DFT results

When intermetallic TiAl2 in No. 194 (lattice parameters set to ScAl2 values) is calculated with DFT (PBEsol) (remark: doubtful), the resistivity from phonons at 300 K (in the basal plane) is 70.52 μΩ cm, the resistivity from phonons at 300 K (along c) is 47.84 μΩ cm, the electron-phonon coupling constant λ is 0.162 and the electrons' mean free path at 300 K is 7.576 nm. We ran BLYP on intermetallic LaNiCu2 in No. 160 and found that its volume is 19 Å³ per atom. When ScGaN2 in R-3m is calculated with evGW0@r2SCAN, the calculated band gap is 2.8 eV. We ran revPBE0 on gallium monosulfide (GaS) in No. 166 (ε = -3% along [11-20], all other strain components zero) and found that its calculated band gap is 3.1 eV. In experiments on GaS (3-layer polytype, R-3m), the band gap is 2.55 eV (film, room-temperature photoluminescence). When WSSe in R3m is calculated with rev-vdW-DF2, the volume is 19 Å³ per atom. We ran hybrid DFT (HSE06) on MgMnP in P4/nmm (remark: doubtful) and found that its volume is 17 Å³ per atom. When Sr2ZrTiO6 in C2/m is calculated with DFT (PBEsol), the lowest optical phonon at the zone centre (negative if imaginary) is 60.57 cm⁻¹, the mean electronic relative permittivity is 5.383 and the long-wavelength refractive index (mean over directions) is 2.320. When Cs3InCl6 in R-3 is calculated with Hartree-Fock, the bulk modulus is 12 GPa. We ran DFT (PBEsol) on ordered Hg0.2Cd0.8Se0.4Te0.6 in No. 160 (lattice parameters set to HgZn4Se2Te3 values) (remark: without LO-TO splitting) and found that its highest zone-center phonon frequency is 223 cm⁻¹. When LuInV2O8 (lutetium indium vanadium oxide) in No. 119 is calculated with DFT (PBEsol), the hole mass (harmonic mean over directions) is 4.912 m_e and the highest zone-centre vibration of the computed cell is 917.1 cm⁻¹. When intermetallic CuNi2Co3 in No. 123 (lattice parameters set to PtNi2Co3 values) is calculated with DFT (r2SCAN), the density of states within about 0.2 eV of the Fermi level is 0.679 states/eV per atom, the spin polarisation near the Fermi level is -59.69 % and the largest spin moment on one atom is 2.029 μB. When ordered Sn0.8Ge0.2Te in No. 79 (+3.38% [100]/[001] shear strain) is calculated with DFT (PBEsol), the lowest optical phonon at the zone centre (negative if imaginary) is 35.91 cm⁻¹.